DFT results

Formula & Symmetry & Theory & Remark & Enthalpy of formation [eV/atom] & experiment \\
\hline
SmTeF & P4/nmm & r2SCAN & doubtful: it includes the strain energy of another functional's geometry & -2.8 & - \\
Y$_{3}$P$_{2}$Bi & P$\bar{3}$m1 & PBEsol & - & -1.4 & - \\
Fe$_{13}$Co$_{2}$ & C2/m & r2SCAN & - & -0.1 & - \\
Cs$_{4}$Ag$_{2}$PBi & Amm2 & r2SCAN+rVV10 & - & -0.4 & - \\
ZrTiSnS$_{6}$ & P3m1 & LDA & doubtful: it includes the strain energy of another functional's geometry & -1.2 & - \\
Na$_{2}$SrCdSb$_{2}$ & P$\bar{4}$m2 & HSE06 & - & -0.6 & - \\
Nb$_{3}$GaN & Cmcm & PBEsol & - & -0.8 & - \\
C$_{14}$H$_{8}$Se$_{2}$ & P2$_{1}$/c & PBEsol+D3(BJ) & doubtful: it includes the strain energy of another functional's geometry & 0.1 & - \\
Mn5Pd & P-3m1 & N12 & doubtful & 0.1 & - \\
FeNiAl$_{2}$ & P4/mmm & r2SCAN+rVV10 & - & -0.4 & AlFe0.5Ni0.5 (alloy, Pm-3m): formation enthalpy = -89 kJ/mol (high-temperature direct synthesis calorimetry) \\
SnSiP2 & I-42d & r2SCAN & - & 0.1 & - \\
Nb$_{4}$ReMo & Cmmm & r2SCAN-L & doubtful: it includes the strain energy of another functional's geometry & -0.2 & - \\
Hf$_{3}$ZnO & Cmcm & PBEsol & - & -1.2 & - \\
W$_{3}$VS$_{3}$Se$_{5}$ & P3m1 & r2SCAN+D3(BJ) & doubtful: it includes the strain energy of another functional's geometry & -0.8 & - \\
CaLa$_{2}$SiO$_{6}$ & R$\bar{3}$ & HSE06 & - & -3.3 & - \\
TlInAl$_{2}$Po$_{4}$ & P4/mcc & PET-MAD-S 1.6 (machine-learned potential) & - & -0.3 & - \\
UPtGa & P-62m & PBEsol & - & -0.5 & - \\
RbLiMgSe$_{2}$ & I$\bar{4}$m2 & PBEsol & - & -1.3 & - \\
MgCu$_{2}$SiS$_{2}$TeSe & Cc & r2SCAN & - & -0.5 & - \\
Hf$_{2}$Zr$_{4}$MnSn$_{2}$ & Amm2 & rVV10 & doubtful: it includes the strain energy of another functional's geometry & -0.3 & - \\
Y$_{5}$As$_{4}$Te & Immm & r2SCAN & - & -1.8 & - \\
ZnGa$_{4}$As$_{4}$S & R3m & PBEsol & - & -0.4 & - \\
In$_{3}$Ga$_{2}$AlP$_{6}$ & Pm & PET-OMat-S (machine-learned potential) & - & -0.3 & - \\
Ca$_{2}$SF$_{2}$ & P$\bar{3}$m1 & LDA & - & -3.4 & - \\